Simulation summary

| crystal | space group | case | method | remark | result | measured |
|---|---|---|---|---|---|---|
| double perovskite Sr2InTaO6 | - | (010) surface | r2SCAN | - | surface formation energy 1.4 J/m2 | - |
| CuCd2GaTe4 | I-4 | - | r2SCAN | - | atomic volume 31 A^3/atom | - |
| CaPd2Al3 | P6/mmm | - | r2SCAN | - | incompressibility 103 GPa | - |
| Fe5Ni7 | C2/m | - | r2SCAN+rVV10 | - | incompressibility 203 GPa | - |
| TiMoPd6 | Pmm2 | - | r2SCAN | - | E_form -0.3 eV per atom | - |
| La2IrGa | P21/m | (10-1) surface | the study of adsorption in HSE06 (starting from r2SCAN's structures) | - | hydrogen adsorption energy calculated with the HSE06 hybrid functional -0.89 eV; sulfur adsorption energy calculated with the HSE06 hybrid functional -3.131 eV; hydrogen adsorption energy minus sulfur adsorption energy with the HSE06 hybrid functional 2.24 eV | - |
| LaBN2 | P-1 | - | r2SCAN | - | atomic volume 13 A^3/atom | volume 12.64 Å³/atom (diffraction) |
| Nb3Ni2 | I4/mmm | (001) surface | RPA, on RPBE's structures | - | ΔE_H* (RPA) -0.50 eV; adsorption energy of CO in the random phase approximation -1.07 eV; RPA relative adsorption energy Ead(H) − Ead(CO) 0.57 eV | - |
| beta-uranium disilicide | - | - | PBEsol | - | density 9.37 g/cm3; energy relative to the most stable decomposition products 97 meV/atom; N(EF) 1.85 per eV per atom | density 9.25 g/cm³ (β, hexagonal, theoretical density) |
| ZnIn2SeS3 | P1 | - | r2SCAN+rVV10 | - | atomic volume 24 A^3/atom | - |
| Ca3Ti2O7 | Cmc21 | (100) surface | band alignment (HSE06, as a correction to r2SCAN+rVV10) | - | band-edge margin for hydrogen production at pH 7 with the HSE06 hybrid functional 2.78 eV; band-edge overpotential for oxygen evolution χ(O₂) at pH 7 (HSE06) 0.06 eV; HSE06 limiting driving force for water splitting at pH 7 on the most stable surface 0.06 eV | - |
| AgHg2InS4 | I-4 | - | r2SCAN+rVV10 | - | atomic volume 25 A^3/atom | - |
| alpha-strontium metasilicate | - | - | r2SCAN | - | density 3.65 g/cm3; energy relative to the most stable decomposition products -57 meV/atom; energy of cohesion 6.27 eV per atom | density 3.65 g/cm³ (monoclinic) |
| Sm6NpO12 | R-3 | - | r2SCAN | - | elastic shear modulus 61 GPa; modulus of elasticity 160 GPa | - |
| AgCuAl2S4 | I-4 | - | HSE06 | - | calculated energy band gap 3.0 eV | - |
| BiSiTe3 | R-3 | - | r2SCAN+rVV10 | - | E_form -0.2 eV per atom | - |
| Co7NiSi16 | Fm-3m | point defect Cl_i | r2SCAN | with one Ni atom pushed out of its site | ΔV on adding one Cl atom 20.4 Å3 | - |
| Ba2Cu2O3 | C2/m | - | r2SCANh | - | total magnetic moment per atom 0.0 Bohr magnetons per atom | - |
| ZrSnO4 | Cmmm | gap: HSE06, wavelength: 589, thickness: 500 | r2SCAN | - | calculated Kane energy EP of the lowest direct interband transition 0.00 eV | - |
| AgHg3Cl8 | P-1 | - | HSE06 | - | calculated energy band gap 1.6 eV | - |
| SrHfAs2 | R-3m | (11-20) surface | r2SCAN | - | non-dissociative CO2 adsorption energy with the r2SCAN functional -1.26 eV | - |
| InTeS | P21/c | - | r2SCAN+rVV10 | - | incompressibility 17 GPa | - |
| Ag2Ga2Se3S | C2 | point defect N_Se | r2SCAN, against HSE06's band edges | - | acceptor ionisation energy (EA − EV) 0.45 eV; distance of the deepest charge transition level from the closer band edge 0.45 eV; photon energy ħω_max at the maximum of the defect emission band 1.06 eV; classical barrier for nonradiative carrier capture 2.01 eV | - |
| niobium gallium carbide MAX phase | P63/mmc | (0001) surface, sites: 1 | RPA, on RPBE's structures | - | ΔE_H* (RPA) -1.17 eV | - |